According to MACE-MPA-0 (machine-learned potential), Pb₂TiO₄ (#139) has a volume per atom of 14.5 A^3/atom.
At the r2SCAN level, Ca5MgTe5S (Cm) (+0.75% biaxial strain in the (100) plane) (remark: doubtful) shows an electron effective mass of 0.39 m_0.
According to optB88-vdW, wolframite-type InVO₄ (#13) has a directional harmonic mean hole mass ⟨1/m_h*⟩⁻¹ of 1.176 m_0.
At the LDA level, Hg₆S₂Se₃Te (#6) (remark: doubtful: it includes the strain energy of another functional's geometry) shows a ΔE_f of -0.20 eV per atom.
At the BEEF-vdW level, ordered Hf₀.₅Ti₀.₅Se₂ (#2) shows a density of states within about 0.4 eV of the Fermi energy of 0.270 states/eV per atom.
According to r2SCAN, Ti₄PdPtNi₂Si₄ (#6) has a volume per atom of 15.5 A^3/atom.
According to LAK, CuAu-ordered In₀.₅Ga₀.₅Sb has a volume per atom of 34.1 A^3/atom.
According to PBEsol+DMFT, TaNbMn₂Ni₄ (#123) (-0.5% strain applied along the [001] axis) has a largest long-lived d-shell local moment in the paramagnetic state of 2.157 μB and a largest instantaneous d-electron local moment of 2.768 μB.
According to PBEsol, TaV₇ (#139) has a bulk modulus B of 196 GPa.
At the HSE06 level, PtPdCu3 (Imm2) (on the lattice of PtPdNi3) shows a density of states within about 0.2 eV of the Fermi energy of 0.302 states/eV per atom.
According to r²SCAN+rVV10, C22H12S4 (P-1) (at 1 GPa) has a directional harmonic mean hole mass ⟨1/m_h*⟩⁻¹ of 3.310 m_0.
According to rVV10, C₁₄H₁₂F₄At₂N₂ (#14) has a lowest Γ-point phonon frequency excluding acoustic modes (imaginary reported as negative) of -77.96 cm⁻¹.
According to PBEsol, CrB-type VB (-1.5% strain applied along the [010] axis) has a density of states within about 0.2 eV of the Fermi energy of 0.296 states/eV per atom, an average v_F of 3.982 10⁵ m/s, an energy relative to the unstrained structure of 4.236 meV/atom and a uniaxial stress (+ tensile, − compressive) of -10.24 GPa.
According to HSE06, LiAlSe₂ (#122) has a computed bandgap of 3.94 eV. Experiment gives LiAlSe2 (Pna21) a band gap of 3.6 eV (powder, optical band gap).
At the rev-vdW-DF2 level, MgSn₂Zn₃O₆ (#99) shows a ΔE_f of -1.45 eV per atom.
At the r2SCAN level, Nb₆MoPd (#65) (under an applied pressure of 3 GPa) shows a maximum distance from Nb to its first-shell neighbors of 3.340 Å and a dilatation ΔV/V of -1.482 %.